Computed values

Calculations on the Br$_{O}$ defect (site 3 of 3) in β-trilithium phosphate (space group Pmn2$_{1}$, #31) (sublattice concentration 1/16) with GW (G₀W₀@r2SCAN) (remark: doubtful) yield a calculated maximum gap around the Fermi energy of 3.577 eV. When undoped Li3PO4 (Pnma) is measured, the optical gap is 8.16 eV (single crystal, 293 K, optical absorption edge at K = 100 cm-1).

Calculations on the Ti$_{Bi}$ defect in BiYLi$_{2}$Te$_{4}$ (space group P2/m, #10) (sublattice concentration 1/4) with HSE06 yield a calculated maximum gap around the Fermi energy of 1.623 eV, a calculated E$_{LUMO}$ − E$_{HOMO}$ of 1.623 eV, a net spin magnetisation per cell of 1 μ_B and a maximum atom-resolved spin moment of 0.991 μ_B.

Calculations on TaCuRb$_{2}$Se$_{4}$ (space group P-1, #2) with HSE06 yield a calculated maximum gap around the Fermi energy of 2.938 eV and a calculated E$_{LUMO}$ − E$_{HOMO}$ of 2.938 eV.

With r2SCAN+rVV10, we obtain for TiGeO$_{4}$ (space group I4$_{1}$md, #109) a calculated maximum gap around the Fermi energy of 1.865 eV and a calculated E$_{LUMO}$ − E$_{HOMO}$ of 1.865 eV.